According to HSE06@PBE, anatase-type O2Zr has a calculated direct band gap of 6.129 eV. Experiment gives O2Zr (monoclinic, P21/c) a smallest direct gap of 5.3 eV (electron energy loss spectroscopy). According to rev-vdW-DF2, the (11-20) surface of CdZnSe2 in P3m1 (6.2 Å film) has a calculated direct band gap of 1.782 eV. Experiment gives bulk CdZnSe2 (alloy, F-43m) a band gap of 2.1 eV (experimental value quoted from Adachi's 2009 compilation). According to PBE0@PBE, an ultrathin sheet of CSi in P-6m2, hexagonal (layer count 2) has a calculated direct band gap of 3.538 eV. Measurements on bulk CSi (cubic, F-43m) find a smallest direct gap of 6.0 eV (300 K). At the GLLB-SC level, the (11-20) face of CdMgTe2 in P3m1, trigonal (4.6-Å-thick slab) shows a calculated direct band gap of 4.539 eV. At the optB86b-vdW level, the (110) face of chalcopyrite As2GeZn (6.1-Å-thick slab) shows a calculated direct band gap of 0.433 eV. When bulk As2GeZn (I-42d) is measured, the band gap is 1.15 eV. According to PBE0@PBE, GaInO3 in R-3, rhombohedral has a calculated direct band gap of 4.244 eV. In experiments on GaInO3 (β-Ga2O3 type, C2/m), the band gap is 3.3 eV (approximate). According to DFT (LDA), a sheet of Mo2S3Se in C2/m (1 layer) has a calculated direct band gap of 1.712 eV. At the HSE06@PBE level, the (11-20) surface of ilmenite-type ZnGeO3 in R-3 (5.0 Å film) shows a calculated direct band gap of 3.768 eV.